monoclinic Al₃Zn₆Sr₃Si₂Ge [C2] by DFT-r2SCAN -> volume 19.7 Å³ per atom
tetragonal Zr₄Al intermetallic [I4/m] by PET-OMAD-S (machine-learned potential) -> volume 20.9 Å³ per atom
orthorhombic FeNi₅Pt₈In₂ intermetallic [Fmmm] by DFT-r2SCAN -> volume 14.3 Å³ per atom
WS2 [Pmn21] by rVV10 -> volume 19.0 Å³ per atom [experiment: WS2 (R3m): volume = 17.74 Å³/atom (diffraction)]
monoclinic Au₂Pd₃Sn₂ intermetallic [C2/m] by r2SCAN+SOC -> volume 17.4 Å³ per atom
BaAl4O7 [P63/m] by HISS -> volume 11.4 Å³ per atom
tetragonal LiAu₂PO₄ [I-4] by r2SCAN+D4 -> volume 12.2 Å³ per atom
Pd2Au5Hg2 [C2/m] by DFT-r2SCAN -> volume 17.7 Å³ per atom
Ti2Cu3Ga [P2/m] by DFT-PBEsol (remark: doubtful: it relaxed to a cell whose proportions differ from the given one's by over 8%) -> volume 13.6 Å³ per atom
LuCuAl [P-62m] by PET-MAD-S 1.6 (machine-learned potential) -> volume 18.0 Å³ per atom
AuAlS2 [Ibam] by r2SCAN+D3(BJ) -> volume 21.2 Å³ per atom
monoclinic ordered Zr₀.₂₅Ti₀.₇₅O₂ [Pm] by DFT-HSE06 -> volume 12.1 Å³ per atom
trigonal zirconium nitride (Zr₃N) [P-31c] by MACE-MPA-0 (machine-learned potential) -> volume 18.3 Å³ per atom
Pd2In3Pb [Fmm2] by DFT (LDA) -> volume 20.1 Å³ per atom
orthorhombic cesium rubidium gold phosphide (CsRbAuP) [Ama2] by DFT-r2SCAN -> volume 33.4 Å³ per atom
Mn4Ir2Rh4Pt2AlGa3 [Fmm2] by SevenNet-0 (machine-learned potential) -> volume 14.2 Å³ per atom